{"compound": "wolframite-type MnWO4", "measured": "ordered moment = 4.6 μB (for Mn, at a low temperature, by neutron powder diffraction, on a polycrystal)", "method": "r2SCAN+rVV10", "largest local moment [μB]": 4.05, "saturation magnetization [T]": 0.00, "energy of the lowest non-ferromagnetic order relative to the ferromagnetic state [meV per magnetic atom]": -25}
{"compound": "CdFeO3", "space_group": "R-3c", "method": "r2SCAN+U", "largest local moment [μB]": 3.73, "saturation magnetization [T]": 0.88, "absolute spin polarisation at the Fermi level [%]": 100, "energy of the lowest non-ferromagnetic order relative to the ferromagnetic state [meV per magnetic atom]": 12}
{"compound": "KCoO2", "space_group": "I-42d", "method": "r2SCAN+U", "largest local moment [μB]": 2.73, "saturation magnetization [T]": 0.00, "energy of the lowest non-ferromagnetic order relative to the ferromagnetic state [meV per magnetic atom]": -227.9}
{"compound": "2H-TaS2", "space_group": "P63/mmc", "method": "r2SCAN+rVV10", "remark": "the magnetic order is undecided", "largest local moment [μB]": 0.30, "absolute spin polarisation at the Fermi level [%]": 52}